HSE06 predicts that the (100) surface of RbSr2BiO5 (Immm) (film thickness 6.3 Å) has an E_surf of 0.69 J m⁻².
r2SCAN gives Li2RhGa (F-43m) a cell parameter a of 5.937 Å. As measured, it has a = 6.032 Å (diffraction).
PBEsol gives the (11-20) surface of La2CoSi (R3m) (film thickness 8.1 Å) an E_surf of 1.06 J m⁻².
PBEsol gives CsThS2F (P21/m) a V/N of 30.7 Å³/atom.
r2SCAN predicts that neutral antisite Pt on the Mn sublattice (site 2 of 2) in Mn3PtN (P-4m2) (40-atom host supercell) has an average outward movement of the atoms coordinating the defect site of 0.082 Å and a displacement d_max of the most displaced host atom of 0.082 Å.
mBJ gives Cd8SeTe7 (Pmm2) a directional harmonic mean hole mass ⟨1/mh*⟩⁻¹ of 0.313 mₑ and a median of the optical transition energies of 5.023 eV.
PBEsol predicts that W4NiIr5Co6 (Cmc21) (pair in the far arrangement) has a density of states N(E) averaged over approximately EF ± 0.4 eV of 0.767 states/eV per atom, an electron spin polarization in an energy window around EF of -2.98 %, a net μ_spin per cell of 5.21 μB, a maximum atom-resolved spin moment of 0.641 μB and a pair association energy (negative favors association) of 0.006 eV.
SCAN+rVV10 predicts that Ti6Ag5Au3 (Amm2) (remark: doubtful: it includes the strain energy of another functional's geometry) has a formation energy from the elements of -0.30 eV atom⁻¹.
HSE06 predicts that Ta3NbZn4 (I4mm) has a V/N of 17.0 Å³/atom.
PBEsol predicts that Rb2OsF2Cl4 (C2/m) has a theoretical largest energy gap near the Fermi level of 1.235 eV and a theoretical energy separation between the highest filled and lowest empty states of 0.291 eV.
HSE06 gives the (001) surface of AuZn (P213) (film thickness 5.0 Å) (remark: doubtful: it includes the strain energy of another functional's geometry) an E_surf of 0.79 J m⁻².
LDA gives a neutral missing Zn atom (site 2 of 2) in MgSnZn2O4 (Cm) (32-atom host supercell) a theoretical largest energy gap near the Fermi level of 1.651 eV and a theoretical energy separation between the highest filled and lowest empty states of 1.651 eV.